First-principles data

Task: estimate the PBE+D3(BJ) result for a two-dimensional crystal of Ta2NiS5 (Cmcm) (1 monolayer).
Answer: work function 5.49 eV

Q: What does r2SCAN+D3(BJ) give for GaAs?
A: The cell volume per atom is 22.6 Å^3/atom.
Measurements on it find a volume of 22.59 Å³/atom (diffraction).

Task: estimate the PBEsol result for a neutral missing oxygen atom (10-fold site) in Hf3NbO8 (I-42m) (24-atom supercell) (remark: doubtful).
Answer: D(E) averaged from about 0.4 eV below to about 0.4 eV above EF 0.305 states/eV per atom

Task: estimate the PET-OMat-S (machine-learned potential) result for a neutral missing indium atom (site 1 of 2) in InAlP2 (P3m1) (32-atom host supercell, chemical potentials taken from the elemental phases).
Answer: energy of formation 3.81 eV

Q: What does PBE+D3 give for bismuth substituting for lead in PbGeO4 (Cmmm) (sublattice concentration 1/4)?
A: The calculated ε(lowest unoccupied) − ε(highest occupied) is 0.000 eV.

Task: estimate the PBEsol result for the (110) surface plane of ferroelectric NaNO2 (film thickness 14.8 Å).
Answer: electron affinity 3.26 eV

Q: What does RPBE give for TaFe3 (Fm-3m)?
A: The calculated VBM–CBM gap is 0.00 eV.

Q: What does r2SCAN give for SnC3Si20 (P3m1) (remark: doubtful: it includes the strain energy of another functional's geometry)?
A: The E_form is 0.23 eV per atom.

Q: What does PET-OMAD-S (machine-learned potential) give for a two-dimensional crystal of Mo2Se2STe?
A: The E_form is -0.64 eV per atom.

Q: What does optB88-vdW give for a neutral S vacancy (site 4 of 4) in WMo3S8 (Pmm2) (24-atom cell)?
A: The calculated maximum bandgap in the neighbourhood of the Fermi energy is 0.251 eV and the calculated ε(lowest unoccupied) − ε(highest occupied) is 0.251 eV.

Task: estimate the PBE result for the (010) surface plane of Ag2Se (Cmcm) (film thickness 15.5 Å).
Answer: electron affinity 4.36 eV

Q: What does PBE give for a (110) surface slab of BAs (~14 Å thick)?
A: The electron affinity is 4.76 eV.